Calculated properties

1. hauerite (manganese disulfide): BLYP energy of formation -0.36 eV/atom; vs experiment: formation enthalpy -223.8 kJ/mol (hauerite, 298 K)
2. K2O2 (potassium peroxide) in Cmce: PET-OMat (a learned potential that was trained on PBE), at its own relaxed structure and not DFT's energy of formation -1.06 eV/atom; vs experiment: formation enthalpy -494.1 kJ/mol (298.15 K)
3. RuO2 in Pa-3: AM05 spin moment of Ru 0.00 μB
4. half-Heusler LaPdBi: GGA-PBEsol lattice constant a 6.843 Å; vs experiment: a = 6.82 Å
5. 1T-ZrS2 in P-3m1: r²SCAN lattice constant c 6.100 Å; vs experiment: c = 5.829 Å (CdI2 type)
6. C15 LaRu2 in Fd-3m: HSEsol spin moment of La 0.06 μB, spin moment of Ru 1.02 μB
7. melilite-type strontium magnesium disilicate, at the r²SCAN equilibrium geometry: B3LYP computed band gap 6.70 eV; vs experiment: optical gap 7.29 eV (powder, 10 K, host exciton peak in synchrotron VUV excitation spectrum)
8. Na3MoO4Cl in P4/nmm: GGA-PBEsol volume 16.5 Å³/atom; vs experiment: volume 16.66 Å³/atom (296 K, diffraction)